Calculated properties

| Crystal | Space group | Case | experiment | Method | Result |
|---|---|---|---|---|---|
| hcp elemental silver | - | relaxed from hcp | Ag (Fm-3m): Poisson's ratio 0.379 (polycrystal, 291 K, worked), longitudinal speed of sound 3.71 km/s, transverse speed of sound 1.59 km/s (polycrystal, 293 K); Ag (fcc, Fm-3m): shear modulus 29 GPa, Young's modulus 83 GPa | PET-OMAD-S (machine-learned potential) | shear modulus (Hill average) 40.87 GPa; Young's modulus (Hill average) 109.6 GPa; energy relative to the fcc structure 6.94 meV/atom; Poisson's ratio (Hill average) 0.341; longitudinal speed of sound in a polycrystal 3.965 km/s; transverse speed of sound in a polycrystal 1.948 km/s |
| trigonal HfTiSbP | P3m1 | P3m1 ordering, 25% unlike pairs | - | SevenNet-l3i5 (machine-learned potential) | shear modulus (Hill average) 45.73 GPa; Young's modulus (Hill average) 121.3 GPa; highest zone-centre vibration of the computed cell 390.9 cm⁻¹; energy relative to the P63mc order 1.140 meV/atom |
| tetragonal Mn6Mg2CN | P4/mmm | - | - | PET-OMat-S (machine-learned potential) | shear modulus (Hill average) 60.57 GPa; Young's modulus (Hill average) 150.4 GPa; elastic constant C11 177.4 GPa; elastic constant C12 50.50 GPa; elastic constant C13 57.84 GPa; elastic constant C33 188.5 GPa |
| tetragonal NbWAl6 | P4/mmm | - | - | PET-MAD-S 1.6 (machine-learned potential) | shear modulus (Hill average) 87.38 GPa; Young's modulus (Hill average) 215.7 GPa; elastic constant C11 216.4 GPa; elastic constant C12 139.9 GPa; elastic constant C13 49.96 GPa; elastic constant C33 303.2 GPa |
| MgTe | Fm-3m | - | - | DFT (PBEsol) | shear modulus (Hill average) 33.17 GPa; Young's modulus (Hill average) 81.60 GPa; energy relative to the wurtzite structure -2.80 meV/atom |
| rhombohedral Ga2PAs | R3m | using the In2PAs cell parameters | - | PET-OMat-S+D3(BJ) (machine-learned potential) | shear modulus (Hill average) 32.57 GPa; Young's modulus (Hill average) 62.65 GPa; elastic constant C11 64.17 GPa; elastic constant C12 -1.49 GPa; elastic constant C13 -4.96 GPa; elastic constant C33 69.13 GPa |
| monoclinic YScAlN3 | C2/m | - | - | PET-OMAD-S (machine-learned potential) | shear modulus (Hill average) 129.2 GPa; Young's modulus (Hill average) 310.5 GPa; Poisson's ratio (Hill average) 0.202; longitudinal speed of sound in a polycrystal 8.432 km/s; transverse speed of sound in a polycrystal 5.155 km/s; elastic Debye temperature 749.7 K |
| zincblende cadmium(II) telluride | - | - | shear modulus 14.2 GPa, Young's modulus 37.3 GPa, Poisson's ratio 0.4, longitudinal speed of sound 3.4 km/s (zincblende, 300 K) | PBEsol+D3(BJ) | shear modulus (Hill average) 12.84 GPa; Young's modulus (Hill average) 35.29 GPa; energy relative to the wurtzite structure -3.47 meV/atom; Poisson's ratio (Hill average) 0.375; longitudinal speed of sound in a polycrystal 3.268 km/s |
| tetragonal Nb2TaRu3 | P4/mmm | - | - | PET-OMAD-S (machine-learned potential) | shear modulus (Hill average) 60.73 GPa; Young's modulus (Hill average) 168.0 GPa; elastic constant C11 346.2 GPa; elastic constant C12 161.0 GPa; elastic constant C13 207.7 GPa; elastic constant C33 312.4 GPa |
| tetragonal C5SiN8 | I-4 | - | - | PET-OMat-S (machine-learned potential) | shear modulus (Hill average) 117.0 GPa; Young's modulus (Hill average) 286.9 GPa; elastic constant C11 219.6 GPa; elastic constant C12 113.6 GPa; elastic constant C13 122.6 GPa; elastic constant C33 522.3 GPa |
| Ni3Si | Pm-3m | - | Young's modulus 139.3 GPa | PET-OMat-S (machine-learned potential) | shear modulus (Hill average) 110.6 GPa; Young's modulus (Hill average) 283.3 GPa; elastic constant C11 319.0 GPa; elastic constant C12 163.2 GPa; elastic constant C44 139.9 GPa; Poisson's ratio (Hill average) 0.281 |
| trigonal NaAgCl2 | P3m1 | - | - | PET-OMat-S (machine-learned potential) | shear modulus (Hill average) 8.90 GPa; Young's modulus (Hill average) 24.41 GPa; elastic constant C11 46.03 GPa; elastic constant C12 25.59 GPa; elastic constant C13 24.68 GPa; elastic constant C33 43.75 GPa |
| Sb4SeTe5 | P1 | - | - | SevenNet-0+D3(BJ) (machine-learned potential) | shear modulus (Hill average) 12.20 GPa; Young's modulus (Hill average) 33.54 GPa; Poisson's ratio (Hill average) 0.374; longitudinal speed of sound in a polycrystal 3.044 km/s; transverse speed of sound in a polycrystal 1.365 km/s; elastic Debye temperature 146.7 K |
| orthorhombic Mn3PdNi4 | Cmmm | - | - | MACE-MPA-0 (machine-learned potential) | shear modulus (Hill average) 49.11 GPa; Young's modulus (Hill average) 132.1 GPa |
| CaF2 | Fm-3m | - | shear modulus 42.7 GPa (298 K, ultrasonic pulse superposition), Young's modulus 96 GPa, C11 164 GPa (cubic, single crystal, 298 K), C12 44.8 GPa (fluorite, single crystal, 298 K), C44 33.9 GPa (fluorite, single crystal, 298 K) | DFT (PBEsol) | shear modulus (Hill average) 43.18 GPa; Young's modulus (Hill average) 110.5 GPa; elastic constant C11 162.2 GPa; elastic constant C12 44.54 GPa; elastic constant C44 35.04 GPa |
| tetrataenite (FeNi) | - | - | - | PET-OMat-S (machine-learned potential) | shear modulus (Hill average) 84.89 GPa; Young's modulus (Hill average) 218.6 GPa; elastic constant C11 326.0 GPa; elastic constant C12 28.73 GPa; elastic constant C13 140.6 GPa; elastic constant C33 283.0 GPa |
| pyrite platinum diphosphide | - | - | - | MACE-MPA-0 (machine-learned potential) | shear modulus (Hill average) 106.9 GPa; Young's modulus (Hill average) 268.3 GPa; elastic constant C11 392.1 GPa; elastic constant C12 77.25 GPa; elastic constant C44 82.17 GPa; Poisson's ratio (Hill average) 0.255 |
| cubic NiZrF6 | Fm-3m | - | - | PBE+U | shear modulus (Hill average) 34.43 GPa; Young's modulus (Hill average) 90.25 GPa; elastic constant C11 188.8 GPa; elastic constant C12 24.81 GPa; elastic constant C44 17.52 GPa; largest spin moment on one atom 1.820 μB |
| tetragonal MnCuAl4 | I422 | - | - | SevenNet-0 (machine-learned potential) | shear modulus (Hill average) 21.15 GPa; Young's modulus (Hill average) 58.52 GPa; elastic constant C11 108.2 GPa; elastic constant C12 81.41 GPa; elastic constant C13 66.12 GPa; elastic constant C33 111.3 GPa |
| monoclinic Sc3Ga2AlN6 | Cm | - | - | SevenNet-l3i5+D3(BJ) (machine-learned potential) | shear modulus (Hill average) 53.37 GPa; Young's modulus (Hill average) 143.1 GPa; Poisson's ratio (Hill average) 0.340; longitudinal speed of sound in a polycrystal 7.170 km/s; transverse speed of sound in a polycrystal 3.530 km/s; elastic Debye temperature 509.1 K |
| HfTa3O8 | C2/m | - | - | SevenNet-l3i5 (machine-learned potential) | shear modulus (Hill average) 68.02 GPa; Young's modulus (Hill average) 186.4 GPa; Poisson's ratio (Hill average) 0.370; longitudinal speed of sound in a polycrystal 5.858 km/s; transverse speed of sound in a polycrystal 2.660 km/s; elastic Debye temperature 387.6 K |
| tetragonal Ba2CaMoO6 | I4/m | - | - | PET-OMAD-S (machine-learned potential) | shear modulus (Hill average) 51.13 GPa; Young's modulus (Hill average) 133.8 GPa; elastic constant C11 189.7 GPa; elastic constant C12 80.01 GPa; elastic constant C13 71.78 GPa; elastic constant C33 221.8 GPa |
| orthorhombic SrPbIr2O6 | Pmn21 | - | - | SevenNet-l3i5 (machine-learned potential) | shear modulus (Hill average) 52.91 GPa; Young's modulus (Hill average) 144.1 GPa; highest zone-centre vibration of the computed cell 582.5 cm⁻¹; Poisson's ratio (Hill average) 0.362; longitudinal speed of sound in a polycrystal 4.933 km/s; transverse speed of sound in a polycrystal 2.296 km/s |
| trigonal BaK2S2 | P-3m1 | using the BaAg2S2 cell parameters | - | DFT (PBEsol) | shear modulus (Hill average) 6.51 GPa; Young's modulus (Hill average) 19.11 GPa; elastic constant C11 104.6 GPa; elastic constant C12 99.03 GPa; elastic constant C13 101.1 GPa |
| half-Heusler LuNiBi | F-43m | - | - | DFT (PBEsol) | shear modulus (Hill average) 58.22 GPa; Young's modulus (Hill average) 145.3 GPa; elastic constant C11 189.2 GPa; elastic constant C12 49.48 GPa; elastic constant C44 51.53 GPa; Poisson's ratio (Hill average) 0.248 |
| B2 nickel monoaluminide | Pm-3m | - | shear modulus 71.5 GPa (polycrystal, 295 K), Young's modulus 206 GPa (B2), Poisson's ratio 0.313 (polycrystal, 295 K) | PET-OMat-S (machine-learned potential) | shear modulus (Hill average) 73.51 GPa; Young's modulus (Hill average) 190.8 GPa; Poisson's ratio (Hill average) 0.298; longitudinal speed of sound in a polycrystal 6.571 km/s; transverse speed of sound in a polycrystal 3.524 km/s; elastic Debye temperature 511.5 K |
| hexagonal B6N5P | P-62m | - | - | GFN1-xTB (tight binding) | shear modulus (Hill average) 70.71 GPa; Young's modulus (Hill average) 177.4 GPa; elastic constant C11 749.5 GPa; elastic constant C12 241.8 GPa; elastic constant C13 3.55 GPa |
| scheelite zirconium orthogermanate | - | - | - | PET-MAD-S 1.6 (machine-learned potential) | shear modulus (Hill average) 95.99 GPa; Young's modulus (Hill average) 251.5 GPa; elastic constant C11 407.6 GPa; elastic constant C12 172.9 GPa; elastic constant C13 132.4 GPa; elastic constant C33 317.7 GPa |
| tetragonal HfNbO4 | P-4m2 | - | - | SevenNet-0 (machine-learned potential) | shear modulus (Hill average) 42.26 GPa; Young's modulus (Hill average) 116.0 GPa; elastic constant C11 268.4 GPa; elastic constant C12 193.7 GPa; elastic constant C13 71.88 GPa; elastic constant C33 210.9 GPa |
| monoclinic HfZrN2 | C2/m | - | - | PET-OMAD-S (machine-learned potential) | shear modulus (Hill average) 117.7 GPa; Young's modulus (Hill average) 302.4 GPa; Poisson's ratio (Hill average) 0.285; longitudinal speed of sound in a polycrystal 6.171 km/s; transverse speed of sound in a polycrystal 3.385 km/s; elastic Debye temperature 490.3 K |
| SnGe | F-43m | - | - | GFN1-xTB (tight binding) | shear modulus (Hill average) 22.25 GPa; Young's modulus (Hill average) 59.92 GPa; elastic constant C11 86.25 GPa; elastic constant C12 54.35 GPa; elastic constant C44 27.81 GPa |
| trigonal ZnSiN2 (zinc silicon nitride) | P3m1 | - | - | PET-OMAD-S+D3(BJ) (machine-learned potential) | shear modulus (Hill average) 94.64 GPa; Young's modulus (Hill average) 243.7 GPa; elastic constant C11 330.5 GPa; elastic constant C12 129.3 GPa; elastic constant C13 98.67 GPa; elastic constant C33 408.9 GPa |